Crystal & Space group & System & Method & Remark & Result & measured \\
\hline
TaNb & P2$_1$/m & - & PET-OMat-S (machine-learned potential) & without LO-TO splitting & highest Γ-point phonon frequency 183 cm-1 & - \\
RhTeS2 & C2/m & +1.6% biaxial strain in the (001) plane & N12 & - & calculated energy gap 0.00 eV & - \\
IrSb & P6$_3$/mmc & +2.4% uniaxial strain along [1-100] & MACE-MPA-0 (machine-learned potential) & - & E$_{strained}$ − E$_{unstrained}$ 5.683 meV/atom; σ$_{uniaxial}$ (tensile > 0) 3.839 GPa & - \\
SrCaSb$_4$ & P$\bar{1}$ & -0.5% biaxial strain in the (001) plane & HISS & - & E$_{strained}$ − E$_{unstrained}$ 0.441 meV/atom; mean biaxial stress (tension positive) -0.423 GPa & - \\
Ta2Nb7 & C2/m & - & DFT (PBEsol) & - & calculated energy gap 0.00 eV & - \\
chalcostibite CuSbS$_2$ & - & -0.5% uniaxial strain along [001] & hybrid DFT (HSE06) & - & calculated energy gap 1.58 eV & unstrained CuSbS2 (Pnma): band gap 1.5 eV (approximate) \\
AlGa$_3$SiO$_8$ & Cm & - & DFT (PBEsol) & - & bulk modulus B 177 GPa & - \\
YScAu$_2$Ga$_2$ & P$\bar{3}$m1 & - & DFT (PBEsol) & - & lowest optical phonon frequency at Γ (imaginary shown as negative) 31.69 cm-1 & - \\
Ni$_2$PtAl$_3$ & Cmmm & - & hybrid DFT (HSE06) & - & E$_{form}$ -0.85 eV atom⁻¹ & - \\
Sn7S5SeTe & R3m & - & DFT (r2SCAN) & - & lowest optical phonon frequency at Γ (imaginary shown as negative) -78.53 cm-1 & - \\
Zn$_6$Se$_2$Te$_3$S & P1 & - & hybrid DFT (HSE06) & - & calculated energy gap 2.06 eV & - \\
ZrPd$_2$Zn$_3$ & P4mm & - & DFT (PBEsol) & - & E$_{form}$ -0.44 eV atom⁻¹ & - \\
RaSe$_2$ & C2/c & on the lattice of RaS2 & DFT (r2SCAN) & - & highest zone-center phonon frequency of the computed cell 248.5 cm-1 & - \\
HfSe2 & R-3m & - & HSE06+D3 & - & calculated smallest direct gap 2.217 eV & HfSe2 (1T, P-3m1): smallest direct gap 2.02 eV (reflectivity) \\
Ca$_4$SSe$_3$ & P4/mmm & - & DFT (PBEsol) & - & E$_{form}$ -2.08 eV atom⁻¹ & - \\
BaSrCaFeO$_6$ & F$\bar{4}$3m & - & hybrid DFT (HSE06) & - & magnetic moment 0.40 Bohr magnetons per atom & - \\
hcp Mn & P63/mmc & - & DFT (PBEsol) & - & DOS near E$_F$ (about ±0.2 eV) 1.373 states/eV per atom; average v$_F$ 3.205 10⁵ m/s; shear modulus (VRH average) 131.0 GPa; VRH Young's modulus 344.6 GPa; second-order elastic constant C$_{11}$ 489.4 GPa; second-order elastic constant C$_{12}$ 263.1 GPa & Mn (I-43m): Young's modulus 201 GPa (293 K); Mn (α, I-43m): shear modulus 79.5 GPa \\
In3Al2P2Sb3 & R3m & on the lattice of In3Al2As2Sb3 & HSEsol & - & calculated energy gap 0.00 eV & - \\
Hf$_2$Nb$_2$Cu & I4/mmm & - & PET-OMat-S (machine-learned potential) & - & bulk modulus B 129 GPa & - \\
CrB$_4$ & Immm & -1.6% uniaxial strain along [100] & DFT (PBEsol) & - & volume 7.2 Å³ per atom & unstrained CrB4 (Immm): volume 7.45 Å³/atom (diffraction) \\
Zr$_2$AuAl$_2$ & P4/mbm & - & HISS & - & calculated energy gap 0.00 eV & - \\
InSbSe$_3$ & Cmc2$_1$ & +3% uniaxial strain along [100] & MACE-MPA-0+D3(BJ) (machine-learned potential) & - & lowest optical phonon frequency at Γ (imaginary shown as negative) 27.25 cm-1 & - \\
ScBiS$_3$ & R3c & - & hybrid DFT (HSE06) & without LO-TO splitting & highest Γ-point phonon frequency 343 cm-1 & - \\
Y$_3$AgZn$_2$ & P4/mmm & - & r²SCAN+SOC & - & volume 23.0 Å³ per atom & - \\